Calculated properties

crystal; space group; method; remark; calculated band gap [eV]; observed
TeO2; P21/c; r2SCAN+rVV10; -; 3.51; TeO2 (amorphous): optical gap 3.79 eV (UV optical absorption)
trigonal Mg₄CuAsS₃; P3m1; HSE06; -; 1.19; -
double perovskite AgCs₂AsCl₆; Fm3̄m; HSE06+D3; -; 2.09; -
cubic Tl₆Tm; Fm3̄m; r²SCAN; 4f levels left out; 0.00; -
cubic BaKP; F4̄3m; HSE06; -; 1.80; -
trigonal Sb₂SeS₂; P3m1; HSE06; -; 0.87; Sb2SeS2 (alloy, Pnma): band gap 1.42 eV (film, optical transmission)
PbPdSi(P2O7)2; P21/m; HSE06; -; 4.05; -
rhombohedral Bi₂GeTe₄; R3̄m; HSE06; -; 1.09; band gap 0.18 eV
rhombohedral ordered MgSe₀.₇₅S₀.₂₅; R3m; HSE06; -; 3.69; -
orthorhombic NbCsS₃; Cmc2₁; HSE06; -; 1.36; -
BaNH; I4mm; r2SCAN+rVV10; -; 1.95; -
trigonal BNH₂; P3m1; HSE06; -; 7.25; -
Ca2ThP2Br2; R-3m; r2SCAN+rVV10; -; 1.48; -
tetragonal cesium hexabromopalladate (Cs₂PdBr₆); I4/mmm; r2SCAN+rVV10; -; 0.68; Cs2PdBr6 (Fm-3m): band gap 1.58 eV (single crystal, diffuse reflectance)
orthorhombic ZnSr₂As₂; Ibam; r2SCAN+rVV10; -; 0.81; -
monoclinic BiRb₂Cl₃F₂; P2₁/m; r2SCAN+rVV10; -; 4.31; -
cubic Be₄TeO₇; F4̄3m; HSE06; -; 3.67; -
CaMg2N2; P-3m1; r²SCAN; -; 2.70; band gap 3.25 eV (powder, optical reflectance)
monoclinic Si₂B₃ON₅; Cm; r²SCAN; -; 4.72; -
tetragonal In₂YbTe₃; I4/mmm; r²SCAN; -; 0.00; -
Sr2LaF7; I4; r²SCAN; -; 7.32; -
monoclinic AgSb₂Se₃Cl; C2/m; HSE06 with spin-orbit coupling; -; 0.66; -
Zr2Se3; R3m; r2SCAN+D4; -; 0.00; -
orthorhombic CdNaP; Pnma; r²SCAN; -; 0.65; -